AlInO<sub>3</sub> in R3c; PBE+D3(BJ) (remark: doubtful: it includes the strain energy of another functional's geometry); formation energy -2.3 eV/atom
WV<sub>6</sub>N<sub>7</sub> in R-3, neutral N self-interstitial, supercell of 28 atoms; r²SCAN; density of states within about 0.4 eV of the Fermi level 0.478 states/eV per atom
Mg3La in Fm-3m, (110) surface, 7.9 Å film; PET-OMAD-S (machine-learned potential); surface energy 0.7 J/m2
HfSnS<sub>4</sub>(100) in P2<sub>1</sub>, 6.2 Å thin film; HSE06@PBE; ionization potential 7.3 eV
Ga2BAl3N6 in P31m, neutral O interstitial, 36-atom cell, from the pure elements; MACE-MPA-0 (machine-learned potential); formation energy 1.3 eV
SnPt<sub>2</sub>S<sub>3</sub>Se<sub>3</sub> in Cm, ultrathin sheet, 1-layer; MACE-MPA-0+D3(BJ) (machine-learned potential); cleavage energy 0.5 J/m2
R-Nb<sub>2</sub>O<sub>5</sub>(100) in C2/m, 12.9 Å thin film; GGA-PBEsol; mean distance to the nearest neighbour 1.845 Å; distance between the film's outermost nuclei 10.93 Å; shortest distance between two atoms 1.760 Å
zinc-blende AlSb(110), 8.7 Å thin film; GGA-PBE; ionization potential 4.8 eV [experiment: ionisation energy = 5.22 eV ((110) face)]